Calculated properties

Calculations on Pt4S4Se3Te (P3m1) with DFT (PBE) yield a calculated energy band gap of 0.00 eV.

With PET-OMat-S+D3(BJ) (machine-learned potential), we obtain for trigonal In2PAs (P3m1, trigonal) a volume per atom of 27.0 A^3/atom.

With DFT (PBEsol), we obtain for tetragonal AlGa4N5 (I-4m2, tetragonal) a directional harmonic mean hole mass ⟨1/m_h*⟩⁻¹ of 0.427 m_0.

Calculations on rhombohedral HgSr2B2O6 (R-3m, rhombohedral) (on the lattice of Ba2HgB2O6) with DFT (r2SCAN) yield a m_e* of 0.38 m_0.

Calculations on tetragonal NiCoSi4 (P4/mmm, tetragonal) (+1.5% uniaxial strain along [001]) with PET-MAD-S 1.6 (machine-learned potential) yield a volume per atom of 12.7 A^3/atom.

Calculations on an atomically thin sheet of tin dioxide with DFT (LDA) yield an ionisation energy of 8.98 eV.

Calculations on trigonal Al3YLa2O9 (P-3m1, trigonal) (+1.6% uniaxial strain along [11-20]) with PBE0@PBE yield a calculated energy band gap of 5.52 eV.

With DFT (PBEsol), we obtain for trigonal GaInNSb (P3m1, trigonal) (+2% biaxial strain in the (0001) plane) an a-axis lattice constant of 3.953 angstrom, a unit-cell edge length c of 6.506 angstrom, a theoretical density of 6.042 g/cm^3, an average nearest-neighbor distance ⟨d_NN⟩ of 2.197 angstrom, a shortest Ga–X distance (X in the first shell) of 1.935 angstrom and a longest Ga–X distance (X = first-shell neighbor) of 1.935 angstrom.

Calculations on Cu2CdPbS4 (P4mm) with r²SCAN+rVV10 yield a D(E) averaged from about 0.2 eV below to about 0.2 eV above E_F of 0.417 states/eV per atom.

Calculations on tetragonal ZrHfC2 (P4/mmm, tetragonal) with WC yield a D(E) averaged from about 0.2 eV below to about 0.2 eV above E_F of 0.141 states/eV per atom.

With GLLB-SC, we obtain for cubic zinc sulphate (F-43m, cubic) a m_e* of 0.53 m_0.

With HSE06@PBE, we obtain for an atomically thin sheet of indium monotelluride a calculated energy band gap of 2.29 eV.

Calculations on a sheet of SnSSe with DFT (PBEsol) yield a ΔH_f of -0.36 eV per atom.

With DFT (r2SCAN), we obtain for In3Al3P3Sb2As (Amm2) a ΔH_f of -0.40 eV per atom.

Calculations on rhombohedral Al5BN6 (R3, rhombohedral) with DFT (r2SCAN) yield a directional harmonic mean hole mass ⟨1/m_h*⟩⁻¹ of 0.706 m_0.

As measured, AlNi2Mn (Fm-3m) has a = 5.818 Å (powder, X-ray diffraction). With DFT (PBEsol), we obtain for Heusler AlNi2Mn an a-axis lattice constant of 5.711 angstrom, a theoretical density of 7.105 g/cm^3 and an average nearest-neighbor distance ⟨d_NN⟩ of 2.473 angstrom.

With PW91, we obtain for rhombohedral Zn2SSe (R3m, rhombohedral) (-1.2% uniaxial strain along [0001]) a calculated E_g (direct) of 1.396 eV.

When SnO (tetragonal, P4/nmm) is measured, the formation enthalpy is -286 kJ/mol. Calculations on cubic tin monoxide (Fm-3m, cubic) with DFT (r2SCAN) (remark: doubtful: it includes the strain energy of another functional's geometry) yield a ΔH_f of -0.82 eV per atom.

With DFT (LDA), we obtain for 2H-YCuO2 (P63/mmc) (at 6 GPa) a m_e* of 0.70 m_0.

Calculations on trigonal Sn3SiS2Se6 (P-3m1, trigonal) with PET-OMAD-S+D3(BJ) (machine-learned potential) (remark: without LO-TO splitting) yield a maximum zone-center phonon frequency (no LO-TO splitting) of 419 cm^-1.

With MACE-MPA-0 (machine-learned potential), we obtain for tetragonal Mo3HfN4 (P4/mmm, tetragonal) a frequency of the lowest Γ-point optical mode (negative values denote imaginary frequencies) of -179.9 cm^-1.

With DFT (PBEsol), we obtain for tetragonal dimolybdenum boride (I4/mcm, tetragonal) (+1% biaxial strain in the (001) plane) a D(E) averaged from about 0.2 eV below to about 0.2 eV above E_F of 0.729 states/eV per atom, an E_strain of 3.733 meV atom⁻¹ and an average in-plane normal stress (+ tensile, − compressive) of 5.135 GPa.

Calculations on HfZrTi2Se8 (Pm) with MACE-MPA-0 (machine-learned potential) yield an isotropic shear modulus μ (Hill approximation) of 25.54 GPa and a VRH-averaged elastic modulus E of 66.72 GPa.

In the lab, LaB6 (Pm-3m) shows a highest zone-centre phonon of 1242 cm⁻¹ (A1g mode, Raman). Calculations on cubic lanthanum hexaboride (Pm-3m, cubic) with WC (remark: without LO-TO splitting) yield a maximum zone-center phonon frequency (no LO-TO splitting) of 1281 cm^-1.